{"formula": "graphite (C)", "sg": "P63/mmc", "case": "-0.8% biaxial strain in the (0001) plane", "experiment": "unstrained C (hex, P63/mmc): density 2.26 g/cm³; unstrained C (hexagonal graphite, P63/mmc): a = 2.461, c = 6.709 Å (293 K, average of several determinations, X-ray diffraction)", "xc": "rev-vdW-DF2", "lattice parameter along the a axis [angstrom]": 2.446, "unit cell dimension c [angstrom]": 6.628, "mass density [g cm⁻³]": 2.323, "avg. NN distance r_NN [angstrom]": 1.412, "min. C–1NN distance [angstrom]": 1.412, "distance from C to its farthest first-shell neighbor [angstrom]": 1.412}
{"formula": "Y3ScCu4", "sg": "Im-3m, no. 229", "xc": "r2SCAN meta-GGA", "lattice parameter along the a axis [angstrom]": 6.820, "mass density [g cm⁻³]": 5.925, "avg. NN distance r_NN [angstrom]": 2.953, "min. Sc–1NN distance [angstrom]": 2.953, "distance from Sc to its farthest first-shell neighbor [angstrom]": 2.953}
{"formula": "cobalt monoboride", "sg": "Pnma, no. 62", "case": "uniaxial strain ε = -2.4% along [010]", "experiment": "CoB (Pnma): a = 5.25, b = 3.042, c = 3.956 Å (powder X-ray diffraction, on the paper's own axes); unstrained CoB (orthorhombic, Pnma): density 7.25 g/cm³", "xc": "DFT (PBE)", "lattice parameter along the a axis [angstrom]": 5.235, "b-axis lattice constant [angstrom]": 2.991, "unit cell dimension c [angstrom]": 3.944, "mass density [g cm⁻³]": 7.501, "avg. NN distance r_NN [angstrom]": 1.958, "min. Co–1NN distance [angstrom]": 2.100}
{"formula": "WZ gallium monoarsenide", "experiment": "a = 3.989, c = 6.564 Å (powder); GaAs (F-43m): density 5.32 g/cm³ (semi-insulating)", "xc": "r2SCAN meta-GGA", "lattice parameter along the a axis [angstrom]": 3.994, "unit cell dimension c [angstrom]": 6.589, "mass density [g cm⁻³]": 5.277, "avg. NN distance r_NN [angstrom]": 2.451, "min. As–1NN distance [angstrom]": 2.451, "distance from As to its farthest first-shell neighbor [angstrom]": 2.463}
{"formula": "MnCoTe2S2", "sg": "Pm, no. 6", "xc": "DFT (PBE)", "lattice parameter along the a axis [angstrom]": 5.066, "b-axis lattice constant [angstrom]": 3.672, "unit cell dimension c [angstrom]": 6.025, "mass density [g cm⁻³]": 6.418, "avg. NN distance r_NN [angstrom]": 2.380, "β (conventional cell) [degrees]": 90.98}
{"formula": "VTaNb2N4", "sg": "P3m1, no. 156", "case": "ordered, space group P3m1, 9% unlike pairs", "xc": "r2SCAN meta-GGA", "lattice parameter along the a axis [angstrom]": 2.907, "unit cell dimension c [angstrom]": 11.28, "mass density [g cm⁻³]": 9.525, "avg. NN distance r_NN [angstrom]": 2.179}
{"formula": "C54 RuAl2", "experiment": "a = 4.716, b = 8.011, c = 8.788 Å (powder, X-ray Rietveld refinement, on the paper's own axes), density 6.206 g/cm³ (X-ray)", "xc": "r2SCAN meta-GGA", "lattice parameter along the a axis [angstrom]": 4.704, "b-axis lattice constant [angstrom]": 7.977, "unit cell dimension c [angstrom]": 8.782, "mass density [g cm⁻³]": 6.250, "avg. NN distance r_NN [angstrom]": 2.569, "min. Ru–1NN distance [angstrom]": 2.569}
{"formula": "NaHgFeF6", "sg": "P321, no. 150", "xc": "PBE+U", "lattice parameter along the a axis [angstrom]": 9.399, "unit cell dimension c [angstrom]": 5.204}